Calculated properties

Au₂N₄TeSe [P1, #1] by r²SCAN+D3(BJ) (remark: doubtful: two programs disagree under rev-vdW-DF2) -> lattice constant b 6.344 Å
AgCu2O4 [Imma], -0.5% biaxial strain in the (010) plane by r2SCAN -> lattice constant b 10.14 Å, lattice constant c 5.827 Å, density 5.639 g/cm³, mean distance to the nearest neighbour 1.880 Å, shortest distance from Cu to its first shell of neighbours 1.854 Å, longest distance from Cu to its first shell of neighbours 1.859 Å
nitrosyl bromide (NOBr) [Pnma, #62] by rVV10 (remark: doubtful) -> lattice constant b 3.704 Å, mean distance from the Br site to its first shell of neighbours 2.633 Å
silicon diselenide (SiSe₂) [Ibam, #72], at 2 GPa by HSE06+D3 (remark: doubtful: two programs disagree under rev-vdW-DF2) -> lattice constant b 9.500 Å [expt.: SiSe2 (Ibam): a = 5.76, b = 6.03, c = 9.76 Å (diffraction, on the paper's own axes)]
CH4N2O [Pnma], at 2 GPa by HSE06+D3 -> lattice constant b 7.109 Å, lattice constant c 4.706 Å, density 1.694 g/cm³, mean distance to the nearest neighbour 1.074 Å, shortest distance from C to its first shell of neighbours 1.261 Å, longest distance from C to its first shell of neighbours 1.341 Å
C₁₀H₈N₂O₂S [P1̄, #2] by rVV10 (remark: doubtful) -> lattice constant b 6.882 Å [expt.: a = 4.564, b = 7.049, c = 15.476 Å (single crystal, single-crystal X-ray diffraction, on the paper's own axes)]
FeGa2 [Fddd] by HSE06 -> lattice constant b 7.925 Å, lattice constant c 8.384 Å, density 8.471 g/cm³, mean distance to the nearest neighbour 2.466 Å
CdTi₂Br₄ [C2/m, #12] by PBEsol -> lattice constant b 3.339 Å, lattice constant c 6.102 Å, density 4.558 g/cm³, mean distance to the nearest neighbour 2.681 Å, β of the conventional cell 92.39 °